Pb₂ZrTiO₆ [R3m]
functional: PBE
lowest optical phonon at the zone centre (negative if imaginary): -45.69 cm⁻¹
mean electronic relative permittivity: 6.683
long-wavelength refractive index (mean over directions): 2.585
birefringence (extraordinary less ordinary index): -0.116
experiment: PbZr0.5Ti0.5O3 (alloy, P4mm): refractive index 2.54 (film, ellipsometry at 633 nm); PbZr0.5Ti0.5O3 (perovskite, P4mm): electronic permittivity 5.64 (film, spectroscopic ellipsometry)